At the PBEsol level, Cd3SSeTe in P63mc shows a heat of formation of -0.5 eV/atom.
According to RPA@PBEsol, Ni3Co2 in C2/m (remark: doubtful: it includes the strain energy of another functional's geometry) has a heat of formation of 0.0 eV/atom.
According to r2SCAN, Ta4NbV3W4Mo4 in Amm2 has a heat of formation of -0.1 eV/atom.
According to PBEsol+D3, SnAuSb2 in Cmmm (remark: doubtful: it includes the strain energy of another functional's geometry) has a heat of formation of 0.0 eV/atom.
According to HSE06, SrSbS2I in P21/m has a heat of formation of -1.2 eV/atom.
At the r²SCAN+SOC level, Sr6SeTe5 in C2/m (remark: doubtful: it includes the strain energy of another functional's geometry) shows a heat of formation of -2.1 eV/atom.
At the HSE06 level, WTaN2 in Pc shows a heat of formation of -0.7 eV/atom.
At the PET-OMat-S (machine-learned potential) level, PdZrWSe6 in Cm (remark: doubtful: it includes the strain energy of another functional's geometry) shows a heat of formation of -0.6 eV/atom.
According to rMS-RPBEl, Ni5Pd3 in R-3m (remark: doubtful: it includes the strain energy of another functional's geometry) has a heat of formation of 0.0 eV/atom.
According to PBEsol, CdZn3Se2Te2 in P3m1 has a heat of formation of -0.5 eV/atom.
At the LDA level, Cs2NiH4 in I4/mmm (remark: doubtful: it includes the strain energy of another functional's geometry) shows a heat of formation of -0.3 eV/atom.
Experiment gives ZrTiO4 (alloy, Pbcn) a formation enthalpy of -2024 kJ/mol, or -3.497 eV/atom (298 K, oxide-melt solution calorimetry). According to MACE-MPA-0 (machine-learned potential), zirconium titanate in I41md has a heat of formation of -3.3 eV/atom.
According to PET-OMat-S (machine-learned potential), HgGa2S2Se2 in C2 has a heat of formation of -0.5 eV/atom.
At the r2SCAN level, Ta4FeRh in P4/mcc shows a heat of formation of -0.2 eV/atom.
According to PBEsol, magnesium hexafluorostannate in R-3 has a heat of formation of -2.9 eV/atom.
At the PBEsol level, MoTa2N3 in P-62m shows a heat of formation of -1.1 eV/atom.
According to r2SCAN, ZnPdLa in Pnma has a heat of formation of -0.7 eV/atom.
According to SevenNet-0 (machine-learned potential), Fe6BGe2 in P-62m has a heat of formation of -0.2 eV/atom.
At the HSE06 level, barium metaniobate in C2/m shows a heat of formation of -2.9 eV/atom.
According to PBEsol, Zr2Ti3C2N3 in C2/m has a heat of formation of -1.5 eV/atom.
Measurements on CaSi2 (R-3m) find a formation enthalpy of -151.04 kJ/mol. At the HSE06 level, 6R-CaSi2 in R-3m (remark: doubtful: it includes the strain energy of another functional's geometry) shows a heat of formation of -0.4 eV/atom.
At the rSCAN level, PtBa in P63/mmc shows a heat of formation of -0.8 eV/atom.
According to PBEsol, MgCdHf2Bi2 in Cmcm has a heat of formation of -0.2 eV/atom.
At the mBEEF level, ScNbSi in I4/mmm (remark: doubtful: it includes the strain energy of another functional's geometry) shows a heat of formation of -0.6 eV/atom.
At the AM05 level, CsRbBi2O5 in P1 shows a heat of formation of -1.2 eV/atom.
At the SevenNet-0 (machine-learned potential) level, GaPt2Mg4Ge in P-6m2 shows a heat of formation of -0.6 eV/atom.
According to LDA, Zr3Ti2NbSn2Pb in Amm2 (remark: doubtful: it includes the strain energy of another functional's geometry) has a heat of formation of -0.3 eV/atom.
At the OFR2 level, BaInAs in Pnma (remark: doubtful: it includes the strain energy of another functional's geometry) shows a heat of formation of -0.9 eV/atom.
According to PET-MAD-S 1.6+D3(BJ) (machine-learned potential), Na2Li2MgZnTe4 in Cm has a heat of formation of -1.1 eV/atom.
Measurements on FeMoO4 (C2/m) find a formation enthalpy of -1060 kJ/mol, or -1.831 eV/atom (298 K, Kubaschewski's thermochemical tables). According to LDA, alpha-FeMoO4 in C2/m (remark: doubtful: it includes the strain energy of another functional's geometry) has a heat of formation of -2.1 eV/atom.
At the MACE-MPA-0 (machine-learned potential) level, half-Heusler IrTiAs shows a heat of formation of -0.7 eV/atom.
According to r2SCAN, Ga2InAl5P2As6 in Cm has a heat of formation of -0.6 eV/atom.